- Zn2AsBr, sheet: PBE+D3 (remark: doubtful) E_vac − E_VBM 4.12 eV
- ZrNbCN (space group R3m): r2SCAN (remark: doubtful: it includes the strain energy of another functional's geometry) formation energy -1.22 eV atom⁻¹
- orthorhombic Y3SiGeF (space group Pmm2, no. 25), (1+1) SL: PET-MAD-S 1.6 (machine-learned potential) (remark: doubtful: it relaxed to a cell whose proportions differ from the given one's by over 8%) Hill shear modulus 15.03 GPa, VRH-averaged elastic modulus E 42.06 GPa, highest Gamma-point phonon wavenumber of the calculated cell 326.8 cm-1
- platinum disulfide, 2D slab, 180°-twisted bilayer with S directly above non-interfacial S: HSE06 (remark: doubtful) electron affinity (EA) 4.48 eV
- MoSeTe, 2D slab, bilayer, 180° twist, Te on top of Se: MACE-MPA-0+D3(BJ) (machine-learned potential) bilayer binding energy 0.333 J/m²
- NbS2, sheet, two layers, turned 180°, S over a hollow: r²SCAN+rVV10 workfunction 6.27 eV
- Zn4TeSeS2 (space group P-4m2), 3 + 3 superlattice: r2SCAN calculated band gap 1.36 eV
- indium monotelluride, 2D slab: optB86b-vdW E_vac − E_VBM 5.62 eV
- orthorhombic ZrTiSi2 (space group Pmn2_1, no. 31): PET-MAD-S 1.6 (machine-learned potential) formation energy -0.88 eV atom⁻¹
- In2AlGaAsSb3 (space group Pmm2), 1 + 1 superlattice: MACE-MPA-0+D3(BJ) (machine-learned potential) formation energy -0.11 eV atom⁻¹
- wurtzite gallium phosphide (space group P6_3mc, no. 186): PBE volume per atom 20.8 Å³/atom [experiment: GaP (F-43m): volume 20.24 Å³/atom (diffraction)]
- tetragonal Ti2AgLi (space group P4mm, no. 99): MACE-MPA-0 (machine-learned potential) Hill shear modulus 26.52 GPa, VRH-averaged elastic modulus E 69.05 GPa, stiffness matrix element C11 150.9 GPa, stiffness matrix element C12 22.43 GPa, stiffness matrix element C13 41.46 GPa, stiffness matrix element C33 56.78 GPa
- trigonal WMoSe2S2 (space group P3m1, no. 156), (2+2) SL: PET-OMat-S+D3(BJ) (machine-learned potential) volume per atom 18.7 Å³/atom
- tetragonal BaSrTiSnO6 (space group P4/mmm, no. 123), (2+2) SL: HSE06 calculated band gap 3.15 eV
- K2TlInO2Se2 (space group Pmm2), 2 + 2 superlattice: PBEsol calculated density 4.658 g/cc, ⟨d_NN⟩ 2.381 Å, lattice constant a 3.606 Å, unit cell dimension b 4.240 Å, c 27.39 Å, average bond length from In to its 2 closest atoms 2.120 Å
- monoclinic Cd2Pb2SSeTe2 (space group Pm, no. 6), (1+1) SL: LDA (remark: doubtful: it includes the strain energy of another functional's geometry) formation energy -0.29 eV atom⁻¹
- PbSb2Te4, 2D slab, bilayer, 180° twist, Te on top of Sb: rev-vdW-DF2 lattice constant a 4.365 Å, ⟨d_NN⟩ 3.100 Å, thickness between the outermost atoms 25.45 Å, centre-to-centre interlayer spacing 14.18 Å
- trigonal CdHgSe2 (space group P3m1, no. 156), (3+3) SL: optB88-vdW volume per atom 29.4 Å³/atom
- Cd2Hg2Zn2Se3S3 (space group Pc), 2 + 2 superlattice: PBEsol volume per atom 24.7 Å³/atom
- monoclinic Ni3Sn2BiSb (space group Cm, no. 8), (1+1) SL: PBEsol volume per atom 18.4 Å³/atom
- monoclinic TiWV2O8 (space group P2, no. 3), (1+1) SL: PET-OMat-S (machine-learned potential) Hill shear modulus 80.91 GPa, VRH-averaged elastic modulus E 211.8 GPa, highest Gamma-point phonon wavenumber of the calculated cell 851.6 cm-1, Poisson's ratio from the Hill-averaged bulk and shear moduli 0.309, isotropic aggregate V_P 7.115 km s⁻¹, transverse acoustic velocity v_T in polycrystalline form 3.739 km s⁻¹
- SnSSe, sheet, two layers, turned 180°, S over Se: optB86b-vdW (remark: doubtful) E_vac − E_VBM 5.80 eV
- monoclinic SnGe3Se2S2 (space group Pm, no. 6), (1+1) SL: PBEsol formation energy -0.28 eV atom⁻¹
- hexagonal WSiC2 (space group P6_3mc, no. 186): r2SCAN mean density of states in a window of roughly ±0.4 eV centred on E_F 0.362 states/eV per atom